DFT results

Within PET-OMat-S (machine-learned potential), CGaTa2 MAX phase is found to have a V/N of 14.5 Å³/atom. HfN3TiV (P3m1, no. 156) was studied in PET-OMat-S (machine-learned potential), where its V/N equals 10.1 Å³/atom. Li2PbGeS4 (I-42m) was studied in GGA-PBEsol, where its V/N equals 20.2 Å³/atom. Within PET-OMAD-S (machine-learned potential), Nb2S5 (Pmmn, no. 59) is found to have a V/N of 24.8 Å³/atom. Within GGA-PBEsol, ordered InAs0.5Sb0.5 (P3m1, no. 156) is found to have a V/N of 31.4 Å³/atom. Within MACE-MPA-0 (machine-learned potential), Cd2HgS2Se (P3m1, no. 156) is found to have a V/N of 27.9 Å³/atom. SeTe5Zn6 (P-4m2, no. 115) was studied in LDA, where its V/N equals 26.4 Å³/atom. Measurements on AsB (F-43m) find a volume of 13.63 Å³/atom (diffraction). Within rev-vdW-DF2, AsB (P63/mmc, no. 194) is found to have a V/N of 18.5 Å³/atom. Within GGA-PBEsol, BaSrHfPbO6 (Pmmm) is found to have a V/N of 14.7 Å³/atom. Within GGA-PBEsol, Ge4S5Se3 (Cm) is found to have a V/N of 20.2 Å³/atom. Within PET-OMAD-S (machine-learned potential), Hg2Al3InSe8 (C2) is found to have a V/N of 25.9 Å³/atom. Experiment gives VO2 (P42/mnm) a volume of 9.77 Å³/atom (diffraction). Within PET-OMAD-S (machine-learned potential), rutile VO2 (P42/mnm) is found to have a V/N of 9.5 Å³/atom.